First-principles data

- wolframite InNbO4: r2SCAN+rVV10 cell volume per atom 12 Å³ per atom; vs lab value: volume = 11.96 Å³/atom (diffraction)
- CaLa2Al in Cmcm: r2SCAN E_form -0.1 eV/atom
- ZnSi(OH)6 in No. 4: r2SCAN+rVV10 net magnetization 0.0 μB/atom
- ordered Mg0.5Zn0.5S in No. 115: HSE06 cell volume per atom 21 Å³ per atom
- HfAuAl in No. 160: r2SCAN cell volume per atom 19 Å³ per atom
- LiTaOsSi in No. 216: PBE cell volume per atom 14 Å³ per atom
- U3Ni2P2 in C2/m: r2SCAN E_form -0.7 eV/atom
- Cs5Zr2Br2F11 in No. 12: r2SCAN cell volume per atom 27 Å³ per atom
- Ir2BeSi in No. 123: r2SCAN net magnetization 0.0 μB/atom
- NiRhF6 in R-3: r2SCAN+U cell volume per atom 12 Å³ per atom
- MnCr2CN2 in P3m1: PBE cell volume per atom 8 Å³ per atom
- Rb3Ni2MnCl9 in No. 123: r2SCAN+U+rVV10 cell volume per atom 24 Å³ per atom
- CrTiBr6 in P42/m: r2SCAN+U+rVV10 (remark: the magnetic order is undecided) maximum local magnetic moment 2.87 Bohr magnetons, spontaneous magnetization 0.10 T, ferromagnetic stabilization energy relative to the lowest competing magnetic order -64.5 meV per magnetic atom
- Ba3TiO5 in I4cm: r2SCAN E_form -3.2 eV/atom
- Cs3AuS2 in No. 167: r2SCAN E_form -1.1 eV/atom
- RbZr2F9 in No. 164: PBE computed E_gap 6.4 eV
- Co2O3 in No. 12, element: Co: PBEsol+U+V mean Hubbard parameter U from linear-response calculations 6.96 eV, average metal–ligand intersite Hubbard V from linear response 1.15 eV, fraction of d character at the top of the valence band in PBEsol+U+V 9 %
- Sn in C2/m: r2SCAN cell volume per atom 37 Å³ per atom; vs lab value: Sn (I41/amd): volume = 27.05 Å³/atom (diffraction)
- HgTaS3 in No. 63: rev-vdW-DF2 E_form -0.7 eV/atom
- MgMnCl4 in Fdd2, element: Mn: r2SCAN+U+V (U and V by linear response) maximum local magnetic moment (r2SCAN+U+V) 4.55 Bohr magnetons
- CsAuTe in No. 51: DD-r2SCANH with spin-orbit coupling computed E_gap 2.3 eV
- Ba3Gd2Sc2O9 in No. 146: PBE E_form -3.1 eV/atom
- Ti3O in No. 166: r2SCAN E_form -1.4 eV/atom
- CmBr3 in No. 63: r2SCAN+rVV10 E_form -2.1 eV/atom